Computed values

MEAM (force field) gives alpha-Ti (P63/mmc, hexagonal) (+1% isotropic strain within the (0001) plane) (remark: without LO-TO splitting) an ω_max(Γ) of 216 cm⁻¹.
RPBE gives tetragonal Al4RhPt (P4/mmm, tetragonal) (uniaxial [100] strain of +4.5%) a mean density of states in a window of roughly ±0.2 eV centred on E_F of 0.416 states/eV per atom.
r2SCAN meta-GGA gives monoclinic ordered W0.5Mo1.5N (Cm, monoclinic) (ε_biax = -4.5% in the (001) plane, all other strains zero) an average nearest-neighbor distance ⟨d_NN⟩ of 2.049 Å, a minimum first-shell distance around Mo of 2.034 Å and a distance from Mo to its farthest first-shell neighbor of 2.137 Å.
DFT (PBE) gives tetragonal Sn5C3Ge2 (I-4m2, tetragonal) (pressure: 3 GPa) an average volume per atom of 20.4 Å^3/atom.
DFT (PBE) predicts that HfWO5 (Pmc21) (on the lattice of TiWO5) (remark: doubtful) has a direction-averaged hole mass m_h (harmonic mean) of 5.032 m0.
DFT (PBEsol) predicts that orthorhombic ZrAl2BaO6 (Imm2, orthorhombic) (remark: doubtful: it includes the strain energy of another functional's geometry) has a heat of formation of -3.02 eV per atom.
DFT (PBEsol) gives a free-standing 2D crystal of MoS2 a CBM depth below vacuum of 4.12 eV.
MACE-MPA-0 (machine-learned potential) predicts that rhombohedral ordered YSc0.5In0.5N2 (R-3m, rhombohedral) has a minimum optical phonon frequency ω_min at the Γ point (imaginary modes negative) of 79.26 cm⁻¹.
DFT (PBE) predicts that NiAs-type PdSb (+1.5% isotropic strain within the (10-10) plane) has a c-axis length of 5.776 Å, a crystallographic density D_x of 8.888 g cm⁻³, an average nearest-neighbor distance ⟨d_NN⟩ of 2.780 Å, a minimum first-shell distance around Sb of 2.780 Å, a distance from Sb to its farthest first-shell neighbor of 2.791 Å and a strain component in the direction normal to (10-10) of -1.895 %. In the lab, unstrained PdSb (B8_1 (NiAs type), P63/mmc) shows a = 4.078, c = 5.592 Å. In the lab, unstrained PdSb (sudburyite, P63/mmc) shows a density of 9.41 g/cm³ (X-ray density).
GFN1-xTB (tight binding) gives orthorhombic ordered GaP0.75As0.25 (Amm2, orthorhombic) (uniaxial ε_[100] = +2.25%, ε_⊥ = 0) a strain-induced change in total energy of 4.067 meV per atom and a stress along the uniaxial loading direction (positive for tension) of 2.495 GPa.
PBE+D3(BJ) gives rhombohedral Sb (R-3m, rhombohedral) (pressure: 3 GPa) (remark: without LO-TO splitting) an ω_max(Γ) of 131 cm⁻¹. Experimentally, Sb (rhombohedral beta-phase (grey arsenic type), R-3m) at ambient pressure has a highest zone-centre phonon of 149.2 cm⁻¹ (Raman spectroscopy).
r2SCAN meta-GGA predicts that Cs2NaFeF6 (Fm-3m) (remark: doubtful: the cell isn't fully relaxed) has a direction-averaged hole mass m_h (harmonic mean) of 7.947 m0 and a largest single-site spin moment (m_max) of 4.249 μB.
rev-vdW-DF2 predicts that hexagonal AlP (P63/mmc, hexagonal) (2 GPa, relaxed from P63/mmc) (remark: doubtful) has a mean density of states in a window of roughly ±0.2 eV centred on E_F of 0.071 states/eV per atom.
DFT (PBE) gives Be2CrCo (Fm-3m) a total magnetic moment per atom of 0.68 μB/atom.
SevenNet-0 (machine-learned potential) gives monoclinic AgP2 (P21/c, monoclinic) a minimum optical phonon frequency ω_min at the Γ point (imaginary modes negative) of 45.50 cm⁻¹.
revPBE gives orthorhombic PbSi3C2Ge2 (Cmm2, orthorhombic) (uniaxial [001] strain of -1%) a mean density of states in a window of roughly ±0.2 eV centred on E_F of 0.265 states/eV per atom.
PET-OMAD-S (machine-learned potential) gives rhombohedral ScAuSTe (R3m, rhombohedral) an average volume per atom of 25.9 Å^3/atom.
DFT (PBE) predicts that B2 CoGa (Pm-3m) (+1.6% uniaxial strain along [111], other dimensions held) has a mean density of states in a window of roughly ±0.2 eV centred on E_F of 0.639 states/eV per atom, an avg. Fermi velocity v_F of 2.485 10⁵ m/s, a strain-induced change in total energy of 2.612 meV per atom and a stress along the uniaxial loading direction (positive for tension) of 4.651 GPa.
DFT (PBE) predicts that beta-Si3N4 (P63/m, hexagonal) (uniaxial [11-20] strain of +1%) has a c-axis length of 2.924 Å, a crystallographic density D_x of 3.114 g cm⁻³, an average nearest-neighbor distance ⟨d_NN⟩ of 1.748 Å, a minimum first-shell distance around Si of 1.744 Å, a distance from Si to its farthest first-shell neighbor of 1.754 Å and an average strain perpendicular to the loading direction of -0.271 %. Experiment gives unstrained Si3N4 (β (hP14), P63/m) a = 7.608, c = 2.911 Å. Experiment gives unstrained Si3N4 (β, hexagonal, P63/m) a density of 3.19 g/cm³ (theoretical density).
HSE06@PBE gives monoclinic HfO2 (P21/c, monoclinic) (uniaxial [100] strain of +3%) a calculated energy band gap of 5.70 eV. Experiment gives unstrained HfO2 (monoclinic, P21/c) a band gap of 5.8 eV.
HSE06@PBE gives monoclinic ordered Cd0.75Hg0.25Te (Cm, monoclinic) (-1% isotropic strain within the (010) plane) a calculated smallest valence-to-conduction band gap at the same k-point of 1.025 eV. As measured, Cd0.75Hg0.25Te (alloy, F-43m) has an optical gap of 1.15 eV (film, electrodeposited as x = 0.72, annealed at 300 C with Hg loss, optical absorption).
EAM (force field) gives trigonal MoW2 (P-3m1, trigonal) (+1.5% isotropic strain within the (0001) plane) an average volume per atom of 16.2 Å^3/atom.
DFT (PBEsol) predicts that tetragonal Nb2TaPO10 (P-4, tetragonal) (remark: doubtful) has a direction-averaged hole mass m_h (harmonic mean) of 2.093 m0.
DFT (PBE) predicts that cubic GaIn4CuS8 (F-43m, cubic) (+1% isotropic strain within the (111) plane) has a mean density of states in a window of roughly ±0.4 eV centred on E_F of 0.090 states/eV per atom, a strain-induced change in total energy of 1.527 meV per atom and a mean in-plane stress σ_∥ (positive = tensile) of 1.291 GPa.